r²SCAN gives the (110) surface of W (space group Im-3m) (11.3 Å film) a calculated energy band gap of 0.0 eV. Experimentally, bulk W (Im-3m) has a band gap of 0 eV (a metal, no gap).

HSE06@PBE gives the (100) surface plane of stishovite (silica) (t$_{film}$ = 8.5 Å) a calculated energy band gap of 6.5 eV. As measured, bulk SiO2 (P42/mnm) has an optical gap of 8.75 eV (single crystal, 290 K, optical absorption threshold).

PW91 predicts that SnTaBa$_2$O$_6$ (space group Fm-3m, #225) has a calculated energy band gap of 0.0 eV.

GGA-PBE predicts that Pd$_2$TeS$_3$ (space group P2$_1$, #4) has a calculated energy band gap of 0.0 eV.

LDA predicts that TlCsClI (space group P4mm, #99) has a calculated energy band gap of 2.3 eV.

GW (G₀W₀@PBE) predicts that AlGaAsP (space group I2$_1$2$_1$2$_1$, #24) has a calculated energy band gap of 1.9 eV.

r²SCAN gives Ge$_2$BiSb$_3$Se$_8$ (space group Cm, #8) a calculated energy band gap of 0.2 eV.

GGA-PBE gives ZnCdSeTe (space group R3m, #160) a calculated energy band gap of 0.6 eV.

GGA-PBE gives the (100) surface plane of polar orthorhombic hafnium oxide (space group Pca2$_1$, #29) (t$_{film}$ = 10.6 Å) a calculated energy band gap of 4.1 eV. Experiment gives bulk HfO2 (amorphous) a band gap of 5.7 eV (electron energy loss spectroscopy).

r²SCAN gives Al$_3$In$_2$P$_4$As (space group R3m, #160) a calculated energy band gap of 1.7 eV.

HSE03 predicts that Al$_4$GaP$_5$ (space group R3m, #160) has a calculated energy band gap of 2.0 eV.

HSE06@PBE gives GaAl$_6$BP$_8$ (space group F-43m, #216) a calculated energy band gap of 1.9 eV.

PBE0@PBE predicts that the (100) surface plane of GeSi$_5$ (space group Imm2, #44) (5.8-Å-thick slab passivated with hydrogen) has a calculated energy band gap of 2.9 eV.

HSE06@PBE gives Ge$_2$SeTe (space group Pmc2$_1$, #26) a calculated energy band gap of 1.0 eV.

GLLB-SC gives the (10-10) surface plane of 2H-zinc sulfide (t$_{film}$ = 9.8 Å) a calculated energy band gap of 4.1 eV. As measured, bulk ZnS (2H, P63mc) has a band gap of 3.91 eV (2 K, gap at Gamma).

r²SCAN predicts that the (0001) face of As2Cd2Eu (space group P-3m1, trigonal) (d_slab = 21.3 Å) has a calculated energy band gap of 0.0 eV.